Calculations on trigonal CdPb₂Te₃ in No. 164 with r2SCAN yield a density ρ of 7.738 g/cm^3, an average nearest-neighbor distance of 3.161 Å, a unit-cell edge length a of 4.516 Å, a cell length c of 11.05 Å and a mean distance d_avg of the 6 nearest atoms from the Pb site of 3.250 Å. Calculations on tetragonal PbSn₄Se₅ in No. 139 (uniaxially strained by -2.4% along [100]) with PET-OMAD-S (machine-learned potential) yield a strain energy per atom of 1.685 meV atom⁻¹ and a tension-positive uniaxial stress of -0.865 GPa. In experiments on Ba3SrNb2O9 (P63/mmc) at ambient pressure, the volume is 16.33 Å³/atom (diffraction). With PBE, we obtain for Ba3SrNb2O9 in P63/mmc (at 4 GPa) a volume per atom of 16 Å^3/atom. Calculations on cubic Mo₄GaSe₈ in No. 216 with LDA yield a magnetic moment per atom of 0.0 μB per atom. In the lab, NiAs2 (Pa-3) shows a density of 7.24 g/cm³ (pyrite, 298 K) and a = 5.77 Å. Calculations on pyrite-type nickel diarsenide in No. 205 with LDA yield a density ρ of 7.628 g/cm^3, an average nearest-neighbor distance of 2.349 Å, a unit-cell edge length a of 5.663 Å and a shortest interatomic distance involving Ni of 2.349 Å. Calculations on rhombohedral ZnIn₂SiO₆ in No. 148 (+2% (0001) biaxial strain) with PBE yield a m_e* of 0.19 m_0. With PBE, we obtain for trigonal Mn₂BiCl in No. 156 a volume per atom of 24 Å^3/atom. Calculations on trigonal SnSi₂Ge₃ in No. 156 (uniaxially strained by +1% along [0001]) with GFN1-xTB (tight binding) yield a volume per atom of 25 Å^3/atom. With vdW-DF-cx, we obtain for SnH4 in Pban a volume per atom of 17 Å^3/atom. Calculations on hexagonal TaNbN₂ in No. 174 (uniaxially strained by +3% along [0001], zero transverse strain) with PET-OMAD-S (machine-learned potential) yield a strain energy per atom of 17.59 meV atom⁻¹ and a tension-positive uniaxial stress of 16.21 GPa. With GLLB-SC, we obtain for trigonal Ag₂LiCl₂Br in No. 156 a calculated band gap E_g of 3.6 eV. Measurements on TaS2 (Fmm2) find a volume of 35.06 Å³/atom (diffraction). With r²SCAN+rVV10, we obtain for 3R-TaS2 in R3m a volume per atom of 20 Å^3/atom. Calculations on HfTi3 in P4/mmm with PBEsol yield a density of states N(E) averaged over approximately E_F ± 0.2 eV of 1.800 states/eV per atom. With PET-MAD-S 1.6 (machine-learned potential), we obtain for Mg3Al2N4 in C2/c (-2.25% biaxial strain in the (010) plane, other dimensions held) a strain energy per atom of 9.360 meV atom⁻¹ and a mean in-plane stress σ_∥ (positive = tensile) of -6.405 GPa. With optB86b-vdW, we obtain for tetragonal TiNbN₂ in No. 123 (-2.4% (001) biaxial strain) a volume per atom of 10 Å^3/atom. With PBEsol, we obtain for orthorhombic CoAuIn₂ in No. 65 (remark: doubtful) a largest single-site spin moment (m_max) of 1.068 μB. With PBEsol, we obtain for trigonal Cd₅HgS₅Se in No. 156 a calculated band gap E_g of 0.4 eV. Calculations on rhombohedral MgZn₂O₃ in No. 146 (under 10 GPa pressure) with PBEsol yield a hole eff. mass (directional harmonic avg.) of 0.735 m_0. When Ti3Sn (P63/mmc) at ambient pressure is measured, the melting point is 1663 °C (congruent, optical pyrometry incipient melting). With PBEsol, we obtain for hexagonal Ti₃Sn (under 6 GPa pressure) a density of states N(E) averaged over approximately E_F ± 0.2 eV of 0.983 states/eV per atom and a melting temperature of 1973 K. Calculations on monoclinic YInAl₂N₄ in No. 8 (constrained to the YInGa₂N₄ lattice) with PBE yield a m_e* of 0.16 m_0. With PBEsol, we obtain for KBiHf2O6 in Pmm2 a distance from potassium to the furthest atom in its first coordination sphere of 3.548 Å. Experimentally, unstrained ErZn5 (P6/mmm) has a = 5.388, c = 4.185 Å (diffraction). With PBE, we obtain for ErZn5 in P6/mmm (-0.5% uniaxial strain along [0001]) a cell length c of 4.214 Å. With LDA, we obtain for trigonal Ru₃Co₂Ni in No. 164 a density of states N(E) averaged over approximately E_F ± 0.2 eV of 1.663 states/eV per atom and a largest single-site spin moment (m_max) of 0.000 μB. Calculations on triclinic NaBH₈O₇ in No. 2 (+2% (001) biaxial strain) with HSE06@PBE yield a calculated lowest direct band-gap energy E_dir of 6.267 eV. Calculations on Zn2SeTe in P3m1 (-0.5% biaxial strain in the (11-20) plane) with PET-MAD-S 1.6 (machine-learned potential) yield a softest optical mode frequency at q = 0 (negative if unstable) of 50.28 cm^-1. With PBEsol, we obtain for tetragonal Sr₂ZrTiO₆ in No. 123 a volume per atom of 13 Å^3/atom. In the lab, HfO2 (P21/c) shows a volume of 11.53 Å³/atom (diffraction). Calculations on HfO2 in Pca21 with PBE yield a volume per atom of 11 Å^3/atom. Calculations on hexagonal Al₂SeS in No. 187 (+3% (0001) biaxial strain) with LDA yield a m_e* of 0.63 m_0. Calculations on Rb4Pd3Ni3S8 in C2 (-1% biaxial strain in the (001) plane) with PBEsol (remark: doubtful) yield a hole eff. mass (directional harmonic avg.) of 7.090 m_0. With PBE, we obtain for monoclinic Au₅Ag in No. 10 (+1.2% (001) biaxial strain) (remark: doubtful) a strain energy per atom of 2.343 meV atom⁻¹. With PBE, we obtain for SnSi3O8 in C2 (-1% biaxial strain in the (001) plane) a distance from silicon to the furthest atom in its first coordination sphere of 1.641 Å and an out-of-plane strain ε_⊥ for the (001) orientation of 0.129 %. With PET-OMat-S (machine-learned potential), we obtain for orthorhombic PtCoNi₂B₂ in No. 42 a G_VRH of 59.07 GPa and a Young's modulus E in the Hill approximation of 164.5 GPa.